{"formula": "Li60Ta11VO60", "sg": "C2/m, #12", "xc": "r2SCAN", "cell volume per atom [Å^3/atom]": 9.6}
{"formula": "K2GeSe3", "sg": "P-1, #2", "xc": "r2SCAN+rVV10", "cell volume per atom [Å^3/atom]": 30.8}
{"formula": "Zr12(CN)C7PN3", "sg": "P3m1", "case": "no spin", "xc": "r2SCAN", "cell volume per atom [Å^3/atom]": 13.2}
{"formula": "FePd4", "sg": "I4/m, #87", "xc": "r2SCAN+rVV10", "cell volume per atom [Å^3/atom]": 14.3}
{"formula": "IrB2", "sg": "Pmmn, #59", "xc": "r2SCAN", "cell volume per atom [Å^3/atom]": 9.5}
{"formula": "K2GeAs2", "sg": "Ibam, #72", "expt.": "volume = 30.58 Å³/atom (diffraction)", "xc": "r2SCAN+rVV10", "cell volume per atom [Å^3/atom]": 30.2}
{"formula": "CeIrAsN", "sg": "P4/nmm, #129", "xc": "r2SCAN", "cell volume per atom [Å^3/atom]": 17.2}
{"formula": "Cd3Pt(H2PO3)8·4H2O", "sg": "P1, #1", "xc": "r2SCAN+rVV10", "cell volume per atom [Å^3/atom]": 10.1}
{"formula": "La4Bi2Te", "sg": "P4/mmm, #123", "xc": "r2SCAN+rVV10", "cell volume per atom [Å^3/atom]": 39.0}
{"formula": "VMoB2", "sg": "Amm2, #38", "xc": "r2SCAN", "cell volume per atom [Å^3/atom]": 9.7}
{"formula": "LiCdBi", "sg": "Pnma, #62", "case": "spin polarisation off", "xc": "r2SCAN+rVV10", "cell volume per atom [Å^3/atom]": 25.2}
{"formula": "HfTaC2", "sg": "P4/mmm, #123", "xc": "r2SCAN", "cell volume per atom [Å^3/atom]": 11.7}
{"formula": "W8Cr", "sg": "I4/mmm, #139", "xc": "PBEsol", "cell volume per atom [Å^3/atom]": 15.3}
{"formula": "Ca2PdZn", "sg": "P21/m", "xc": "r2SCAN", "cell volume per atom [Å^3/atom]": 24.8}
{"formula": "SrZn4Te5", "sg": "P3m1", "xc": "r2SCAN+rVV10", "cell volume per atom [Å^3/atom]": 31.6}
{"formula": "Cu18Sc17VO36", "sg": "P-3m1, #164", "xc": "r2SCANh", "cell volume per atom [Å^3/atom]": 12.6}